First-principles data

According to HSEsol, BiSbTe (P3m1) has a computed electronic band gap of 0.0 eV.

According to r²SCAN, monoclinic Ni4GeB (C2/c) has a computed electronic band gap of 0.0 eV.

At the HSE06 level, tetragonal Ba4BiAsO (I4mm) shows a computed electronic band gap of 1.1 eV.

Experiment gives TiSn2O4 (P42/mbc) an optical gap of 1.5 eV (roughly, the onset of the photovoltage, at an unstated temperature, by surface photovoltage spectroscopy, on a powder). According to r2SCAN+rVV10, orthorhombic TiSn2O4 (Pbam) (spin polarisation off) has a computed electronic band gap of 0.9 eV.

When YScO3 (amorphous) is measured, the band gap is 6.0 eV (film). At the HSE06 level, YScO3 (Pnma) shows a computed electronic band gap of 6.4 eV.

At the r²SCAN level, cubic Hf3SiO8 (P-43m) shows a computed electronic band gap of 4.8 eV.

According to HSE06, Pd13Ga2 (P-1) has a computed electronic band gap of 0.0 eV.

At the HSE06 level, orthorhombic CaV3O7 (Pnma) shows a computed electronic band gap of 3.9 eV.

In the lab, BiSeI (Pnma) shows a band gap of 1.31 eV (single crystal, optical measurement). According to HSE06, orthorhombic bismuth selenoiodide (Pnma) has a computed electronic band gap of 2.2 eV.

According to r²SCAN, tetragonal Ba2ZnSi2O7 (P-421m) has a computed electronic band gap of 4.5 eV.

According to HSE06, orthorhombic BiGaO4 (Cmmm) has a computed electronic band gap of 1.1 eV.

According to HSE06, LiFeF3 (Cmc21) has a computed electronic band gap of 4.0 eV.

According to r²SCAN, monoclinic lithium dichromate (C2/c) has a computed electronic band gap of 2.6 eV.

At the vdW-DF-cx level, monoclinic Sb2S (C2/m) shows a computed electronic band gap of 0.0 eV.

According to HSE06, HgZnTeS (R3m) has a computed electronic band gap of 0.6 eV.

At the r2SCAN+rVV10 level, rhombohedral CaPb2Sb2 (R-3m) shows a computed electronic band gap of 0.0 eV.

At the HSE06 level, orthorhombic Ba4B2ON4 (Cmce) shows a computed electronic band gap of 4.0 eV.

According to HSE06, orthorhombic Mg2GaPN4 (Pmn21) has a computed electronic band gap of 4.1 eV.

According to r2SCAN+rVV10, monoclinic AgCo(SO4)2 (C2/m) (spin polarisation off) has a computed electronic band gap of 1.2 eV.

According to HSE06, triclinic AgBi2F12 (P-1) has a computed electronic band gap of 2.7 eV.

At the r²SCAN level, orthorhombic V3N2 (Pmn21) shows a computed electronic band gap of 0.0 eV.

According to r²SCAN, Fe2IrGa (F-43m) has a computed electronic band gap of 0.0 eV.

Measurements on YRuO3 (Pnma) find a band gap of 0.07 eV (temperature dependence of resistivity). At the HSE06 level, YRuO3 (Pnma) shows a computed electronic band gap of 1.8 eV.

At the r²SCAN level, trigonal Gd3As2Te (P-3m1) shows a computed electronic band gap of 0.0 eV.

At the r2SCAN+rVV10 level, Fe3GaSi2 (P6/mmm) shows a computed electronic band gap of 0.0 eV.

At the r²SCAN level, Y2WO6 (P212121) shows a computed electronic band gap of 3.7 eV.

Experiment gives V3Sb (Pm-3n) a band gap of 0 eV (A15, a metal, no gap). According to r²SCAN, A15 V3Sb has a computed electronic band gap of 0.0 eV.

According to HSE06, tetragonal ordered Mg0.5Hg0.5Se (I-42d) has a computed electronic band gap of 1.7 eV.

According to QSGW, Ag2BeSnS4 (I-4) has a computed electronic band gap of 2.7 eV.

According to HSE06, monoclinic ScNb2O6 (P21/c) has a computed electronic band gap of 0.0 eV.

According to HSE06, Li2SiO3 (Cmc21) has a computed electronic band gap of 7.2 eV.

At the r²SCAN level, hexagonal Zr5Ru19P12 (P-62m) shows a computed electronic band gap of 0.0 eV.